- β1-trinickel silicide: MACE-MPA-0 (machine-learned potential) V/N 10.8 Å³/atom
- Hf3Nb3Sn2 (R-3), 2/2 SL: HSEsol V/N 19.6 Å³/atom
- LaCoSiP (P4/nmm): DFT-r2SCAN theoretical band gap 0.00 eV
- Li2Lu2Pd2SiGe (P3m1), 3/3 SL: SevenNet-0 (machine-learned potential) compression modulus 88 GPa
- Cr3N (P6322): RPA@PBEsol (remark: doubtful: it includes the strain energy of another functional's geometry) formation energy from the elements -0.24 eV atom⁻¹
- TiSe2 (Fd-3m): DFT-HSE06 theoretical band gap 0.00 eV [experiment: TiSe2 (1T, normal state (1x1x1), P-3m1): band gap = 0.07 eV (300 K, earlier equilibrium experiments)]
- BaCaAg4 (Pmmm), 1/1 SL: PBEsol+D3(BJ) (remark: doubtful: it relaxed to a cell whose proportions differ from the given one's by over 8%) reflectance at 589 nm 60.59 %, index of refraction at 589 nm 1.818, absorption index k at 589 nm 3.242, index of refraction at 193 nm 0.922, absorption index k at 193 nm 1.514
- LiMgIr4Sn4 (Pmm2), 1/1 SL: revTPSS mean density of states in a window of roughly ±0.4 eV centred on EF 0.412 states/eV per atom